## orthorhombic boron nitride (BN) (space group Fmm2), sheet, 1L
PET-OMat-S (machine-learned potential) results
remark: doubtful: it includes the strain energy of another functional's geometry
ΔH_f: -1.3 eV atom⁻¹

## trigonal Sn3Ge2Si (space group P3m1)
DFT-PBE results
ΔH_f: 0.1 eV atom⁻¹

## trigonal vanadium disulfide (VS2) (space group P-3m1), sheet, 1L
r2SCAN+D3(BJ) results
ΔH_f: -1.0 eV atom⁻¹

## Bi4Sb2Te9 (space group C2/m), sheet, 1 layer
PET-MAD-S 1.6+D3(BJ) (machine-learned potential) results
ΔH_f: -0.2 eV atom⁻¹

## SnGe4STe4 (space group Cm)
PET-OMat-S (machine-learned potential) results
ΔH_f: -0.1 eV atom⁻¹

## Pd2TeSeS2 (space group Pc)
DFT (LDA) results
remark: doubtful: it includes the strain energy of another functional's geometry
ΔH_f: -0.3 eV atom⁻¹

## ZnHfO3 (space group R3c)
PW91 results
remark: doubtful: it includes the strain energy of another functional's geometry
ΔH_f: -2.6 eV atom⁻¹

## rhombohedral bismuth telluride (Bi2Te3) (space group R-3m)
DFT (LDA) results
remark: doubtful: it includes the strain energy of another functional's geometry
ΔH_f: -0.2 eV atom⁻¹
observed: formation enthalpy -79.21 kJ/mol (powder, 298 K, EMF of concentration cells)